Computed values

Formula	Symmetry	System	Method	Remark	Result	lab value
calcium indate	Fd-3m, No. 227	-	DFT (r2SCAN)	without LO-TO splitting	highest optical phonon frequency at Γ 598 1/cm	-
CaAuNiGe2	I-4m2, No. 119	-	hybrid DFT (HSE06)	-	calculated energy band gap 0.00 eV	-
Sr2NbO4	I4/mmm, No. 139	+2% strain along [110], no Poisson relaxation	DFT (r2SCAN)	without LO-TO splitting	highest optical phonon frequency at Γ 592 1/cm	-
MgZn3S4	P-4m2, No. 115	-	DFT (PBEsol)	-	formation enthalpy -0.97 eV per atom	-
Ba3V2O8	R-3m	-	DFT (LDA)	-	V/N 15.0 Å3/atom	volume 15.79 Å³/atom (diffraction)
Ca4Zn4S5Se3	P3m1	-	DFT (r2SCAN)	-	hole eff. mass (directional harmonic avg.) 0.587 m_0	-
AlLaSn	I4/mmm, No. 139	-	DFT (PBEsol)	-	electrical resistivity at 300 K 46.8 micro-ohm cm	-
gallium(III) arsenide	P4_2/mnm, No. 136	under biaxial strain of +1.2% in the (001) plane	DFT (r2SCAN)	without LO-TO splitting	highest optical phonon frequency at Γ 276 1/cm	unstrained GaAs (F-43m): highest zone-centre phonon 269 cm⁻¹ (far-infrared ellipsometry)
Be2HgZnSe4	Cm, No. 8	sheared by +5.4% between the [100] and [010] axes	hybrid DFT (HSE06)	-	calculated energy band gap 2.05 eV	-
MnCu5	Cmmm, No. 65	-	MACE-MPA-0 (machine-learned potential)	-	V/N 12.5 Å3/atom	-
VPd2Pt	P4/mmm, No. 123	under biaxial strain of -1.6% in the (100) plane	HISS	-	calculated energy band gap 0.00 eV	-
Be2Si2P3Sb	C2, No. 5	-	DFT (r2SCAN)	doubtful	static relative permittivity 10.9	-
rhombohedral graphite (carbon)	R-3m, No. 166	sheared by +2.25% between the [1-100] and [11-20] axes	optB88-vdW	without LO-TO splitting	highest optical phonon frequency at Γ 1567 1/cm	unstrained C (diamond, Fd-3m): highest zone-centre phonon 1332 cm⁻¹ (single crystal, Raman)
BaLaNi2Bi2	P-3m1, No. 164	-	PBEsol+DMFT	-	largest paramagnetic-state d-shell local moment at long times 0.148 μ_B; max. d-shell μ_inst 0.944 μ_B	-
Be3MgS3Se	P3m1, No. 156	-	DFT (PBEsol)	-	CBM effective mass 0.52 m_0	-
ZrAuMg4	P6/mmm, No. 191	-	DFT (PBEsol)	-	density of states within about 0.2 eV of the Fermi energy 0.457 states/eV per atom; elastic constant C11 123.8 GPa; elastic constant C12 40.23 GPa; elastic constant C13 28.61 GPa; elastic constant C33 163.2 GPa; elastic constant C44 -12.37 GPa	-
calcium zirconium oxide	R-3c, No. 167	-	DFT (PBEsol)	-	V/N 13.0 Å3/atom	CaZrO3 (Pm-3m): volume 12.99 Å³/atom (diffraction)
CaSnSe2	R-3m, No. 166	-	DFT (LDA)	-	Debye temperature derived from elastic moduli 280.2 K	-
Ta2W3Nb2	R-3m, No. 166	-	optB88-vdW	doubtful: it includes the strain energy of another functional's geometry	formation enthalpy -0.05 eV per atom	-
AgY2AsTe2	I-4m2	-	mBEEF	-	formation enthalpy -1.05 eV per atom	-
Hf2GaC	R-3m, No. 166	+0.75% uniaxial deformation along [11-20]	r2SCAN+SOC	-	density of states within about 0.2 eV of the Fermi energy 0.264 states/eV per atom; ⟨vF⟩ 6.656 10⁵ m/s	-
NbAu	Cmme, No. 67	-	DFT (PBEsol)	-	νH 0.406; vL (polycrystal) 4.081 km/s; vt (polycrystal) 1.621 km/s; Debye temperature derived from elastic moduli 212.0 K	-
rutile vanadium dioxide	-	-	LDA (VWN)	-	density of states within about 0.2 eV of the Fermi energy 0.623 states/eV per atom; spin polarization around the Fermi energy 59.50 %; largest single-site spin moment (m_max) 0.822 μ_B	-
Ga4AlPAs4	R3m, No. 160	-	TM	-	hole eff. mass (directional harmonic avg.) 0.165 m_0	-
Ba3SrAg4Se6	Cm	-0.5% biaxial strain in the (100) plane	hybrid DFT (HSE06)	-	longest center-to-vertex distance in the Sr coordination polyhedron 3.208 Å; strain component in the direction normal to (100) 0.429 %	-
hexagonal palladium monotelluride	-	-	PET-OMat-S (machine-learned potential)	-	V/N 22.0 Å3/atom	volume 21.17 Å³/atom (diffraction)
Ca2AuCu	P4/mmm, No. 123	-	MACE-MPA-0 (machine-learned potential)	-	Hill-averaged shear modulus GH 22.36 GPa; Young's modulus (Voigt–Reuss–Hill average) 57.00 GPa; elastic constant C11 71.88 GPa; elastic constant C12 24.89 GPa; elastic constant C13 28.12 GPa; elastic constant C33 73.21 GPa	-
PtMnTe4	P2/m, No. 10	-	r2SCAN+rVV10+SOC	not the ground state	density of states within about 0.2 eV of the Fermi energy 0.371 states/eV per atom; largest single-site spin moment (m_max) 3.781 μ_B; magnitude of the largest atomic orbital magnetic moment 0.028 μ_B	-
BaScAgSe3	Cmcm, No. 63	-	DFT (PBEsol)	-	V/N 24.4 Å3/atom	-
Mg3VO4	P2/c, No. 13	under biaxial strain of -3.6% in the (100) plane, other dimensions fixed	DFT (PBEsol)	-	magnetization M 0.00 μ_B/atom	-
Mg2ScWO6	R3, No. 146	-	DFT (PBEsol)	-	calculated energy band gap 0.00 eV	-
B3 beryllium selenide	-	under biaxial strain of +3% in the (001) plane, other dimensions fixed	DFT (LDA)	-	strain energy 16.36 meV per atom; mean in-plane stress σ∥ (positive = tensile) 5.177 GPa	-